Calculated properties

Q: What does DFT-r2SCAN give for In4AlN2Sb3 (R3m, No. 160)?
A: The volume is 25.4 Å³/atom.

Task: estimate the DFT-r2SCAN result for Th2MnN3 (C2/m, No. 12).
Answer: volume 14.5 Å³/atom

Task: estimate the DFT-PBE result for Ti2NbVSi4 (Pmmm) (-1.5% biaxial strain in the (001) plane).
Answer: longest distance from Si to its first shell of neighbours 2.943 Å and strain normal to the (001) plane 1.693 %

Q: What does PET-OMat-S (machine-learned potential) give for ZrO2 (zirconium dioxide) (P42/nmc, No. 137) (applied [001]–[100] shear of +3%)?
A: The lowest optical phonon at the zone centre (negative if imaginary) is 92.66 cm⁻¹.

Task: estimate the DFT-PBE result for wurtzite indium(III) phosphide (P63mc, No. 186).
Answer: volume 26.4 Å³/atom
Measurements on InP (F-43m) find a volume of 25.27 Å³/atom (diffraction).

Task: estimate the rev-vdW-DF2 result for PdSeS (Pca21) (remark: doubtful).
Answer: lattice constant b 7.382 Å

Task: estimate the rVV10 result for TiPdTe4 (P2/m, No. 10).
Answer: mean distance from the Pd site to its 6 nearest neighbours 2.777 Å

Q: What does DFT-r2SCAN give for Ta3Ti2C5 (C2/m, No. 12)?
A: The lattice constant a is 9.870 Å, the lattice constant b is 4.423 Å, the lattice constant c is 6.979 Å, the density is 10.76 g/cm³, the mean distance to the nearest neighbour is 2.186 Å and the β of the conventional cell is 135.0 °.

Task: estimate the PBE+U result for KLiVF6 (F-43m, No. 216).
Answer: volume 14.2 Å³/atom

Task: estimate the DFT (LDA) result for Ti8N5 (P-4m2, No. 115).
Answer: calculated band gap 0.00 eV

Task: estimate the DFT-PBE result for hercynite (iron(II) aluminate) (+1% uniaxial strain parallel to [110]).
Answer: calculated band gap 0.00 eV

Task: estimate the DFT-PBEsol result for ScAlB2N4 (Pm, No. 6).
Answer: shortest distance from B to its first shell of neighbours 1.520 Å and longest distance from B to its first shell of neighbours 1.718 Å

Task: estimate the HSEsol result for SnC (P63mc).
Answer: calculated band gap 1.54 eV

Q: What does optB88-vdW give for ZnAl2SiO6 (P-3m1, No. 164) (remark: doubtful: it includes the strain energy of another functional's geometry)?
A: The formation energy is -2.67 eV/atom.

Task: estimate the DFT (LDA) result for AlGaP2 (P-4m2) (-0.75% uniaxial strain along [110]).
Answer: volume 20.0 Å³/atom

Task: estimate the rev-vdW-DF2 result for Ge2Ga2Se5 (P-3m1, No. 164) (P = 6 GPa).
Answer: volume 20.1 Å³/atom

Q: What does DFT-PBEsol give for HfZrGe2O8 (P2) (+1% biaxial strain in the (100) plane, other dimensions held)?
A: The calculated smallest direct gap is 3.465 eV.

Task: estimate the DFT-PBEsol result for Zr4GeSb7 (Pm, No. 6) (-1.6% equibiaxial strain in (001)).
Answer: volume 22.3 Å³/atom

Q: What does DFT-r2SCAN give for Ba3Ti2PbO9 (Cmmm, No. 65)?
A: The volume is 13.7 Å³/atom.

Q: What does DFT-PBE give for wurtzite CdTe (P63mc)?
A: The lowest optical phonon at the zone centre (negative if imaginary) is 27.36 cm⁻¹.

Task: estimate the DFT-r2SCAN result for ZrMoS4 (P-6m2, No. 187) (-0.75% uniaxial strain parallel to [11-20]) (remark: doubtful).
Answer: density of states within about 0.2 eV of the Fermi level 0.133 states/eV per atom

Task: estimate the DFT-PBE result for Tl9Sb2AsS9 (P3m1, No. 156) (+2% equibiaxial strain in (11-20)).
Answer: lattice constant a 9.949 Å, lattice constant c 7.701 Å, density 6.257 g/cm³, mean distance to the nearest neighbour 2.676 Å, shortest distance from As to its first shell of neighbours 2.287 Å and longest distance from As to its first shell of neighbours 2.293 Å

Task: estimate the DFT-PBEsol result for GeSc2SeTe3 (Imm2) (-1.5% biaxial strain in the (100) plane).
Answer: energy relative to the unstrained cell 6.058 meV/atom and mean in-plane stress, positive in tension -2.415 GPa

Task: estimate the vdW-DF2 result for InAl3O6 (Cm, No. 8) (constrained to the InGa3O6 lattice).
Answer: hole mass (harmonic mean over directions) 0.977 m_e